First-principles data

CdZnSe2 (P-4m2), B substituting for Zn, 1 in 8 by DFT (LDA) => calculated widest gap near the Fermi level 0.516 eV, calculated gap between filled and empty levels 0.000 eV; vs measured: undoped CdZnSe2 (alloy, F-43m): band gap = 2.1 eV (experimental value quoted from Adachi's 2009 compilation)
MnP-type RhGe, (001) facet, 6.5 Å film by DFT (LDA) => work function 4.77 eV
wurtzite SnC (P63mc) by hybrid DFT (HSE06) => calculated smallest direct gap 1.901 eV
CsRbF2 (R-3m), (11-20) surface, 6.3 Å film by WC => ionization energy 4.57 eV
BaSrNBr (R3m), O substituting for N, 1 in 7 by DFT (PBEsol) => substitution energy -3.25 eV
θ-CuGa2, (001) facet, 5.8 Å film by PW91 => density of states within about 0.2 eV of the Fermi level 0.492 states/eV per atom
InGa2PAs2 (I-4m2) by DFT (PBEsol) (remark: without LO-TO splitting) => highest zone-center phonon 334 cm⁻¹
fcc Cu, (110) facet, 7.5 Å film by r2SCAN+rVV10 (remark: doubtful) => density of states within about 0.2 eV of the Fermi level 0.315 states/eV per atom